DFT results

Within r²SCAN+D3(BJ), Hf2ZrSe4Te2 (P3m1) is found to have a unit cell dimension a of 3.815 Å, a cell length c of 19.20 Å, a density of 6.991 g/cm³ and an average nearest-neighbor distance ⟨d_NN⟩ of 2.742 Å. When ZnSiN2 (Pna21) is measured, a = 5.246, b = 6.28, c = 5.022 Å (powder XRD, on the paper's own axes). orthorhombic ZnSiN₂ (Pna2₁, no. 33) (under biaxial strain of +2.4% in the (010) plane) was studied in r²SCAN, where its unit cell dimension a equals 5.363 Å, its b-axis lattice constant equals 6.163 Å, its cell length c equals 5.146 Å, its density equals 4.744 g/cm³, its average nearest-neighbor distance ⟨d_NN⟩ equals 1.823 Å and its shortest Si–neighbor distance in the first coordination shell equals 1.746 Å. When Ta2O5 (C2/c) is measured, a = 12.785, b = 4.854, c = 5.528 Å (X-ray powder diffraction, on the paper's own axes). When unstrained Ta2O5 (α, orthorhombic (low)) is measured, the density is 8.3 g/cm³. B-Ta2O5 (C2/c) (+2.25% biaxial strain in the (010) plane) was studied in r²SCAN, where its unit cell dimension a equals 13.14 Å, its b-axis lattice constant equals 4.781 Å, its cell length c equals 5.662 Å, its density equals 8.495 g/cm³, its average nearest-neighbor distance ⟨d_NN⟩ equals 1.902 Å and its shortest O–neighbor distance in the first coordination shell equals 1.848 Å. AlSc₅N₆ (C2/m, no. 12) (under biaxial strain of -1% in the (001) plane) was studied in GGA-PBE, where its unit cell dimension a equals 13.62 Å, its b-axis lattice constant equals 3.121 Å, its cell length c equals 6.319 Å, its density equals 4.262 g/cm³, its average nearest-neighbor distance ⟨d_NN⟩ equals 2.176 Å and its shortest N–neighbor distance in the first coordination shell equals 2.149 Å. Experiment gives unstrained Mo3Pt (A15, Pm-3n) a = 4.989 Å. A15 Mo3Pt (Pm-3n) (+1% biaxial strain in the (111) plane) was studied in GGA-PBE, where its unit cell dimension a equals 5.020 Å, its density equals 12.69 g/cm³, its average nearest-neighbor distance ⟨d_NN⟩ equals 2.583 Å, its shortest Pt–neighbor distance in the first coordination shell equals 2.802 Å, its d_max from Pt to its first coordination shell equals 2.811 Å and its relative change in the (111) interplanar spacing equals -1.394 %. LuNiFeO4 (R3m) was studied in GGA-PBE, where its unit cell dimension a equals 3.419 Å, its cell length c equals 24.50 Å, its density equals 7.102 g/cm³, its average nearest-neighbor distance ⟨d_NN⟩ equals 1.966 Å, its shortest Fe–neighbor distance in the first coordination shell equals 1.875 Å and its d_max from Fe to its first coordination shell equals 1.975 Å. Within GGA-PBEsol, Nb₂TaCN₂ (P3m1, no. 156) (under biaxial strain of +1% in the (0001) plane) is found to have a unit cell dimension a of 2.992 Å, a cell length c of 8.526 Å, a density of 10.22 g/cm³, an average nearest-neighbor distance ⟨d_NN⟩ of 2.223 Å, a shortest Nb–neighbor distance in the first coordination shell of 2.214 Å and a d_max from Nb to its first coordination shell of 2.263 Å. Within GGA-PBE, Au₉Cr₃B₅ (Amm2, no. 38) is found to have a unit cell dimension a of 3.164 Å, a b-axis lattice constant of 15.83 Å and a cell length c of 9.755 Å.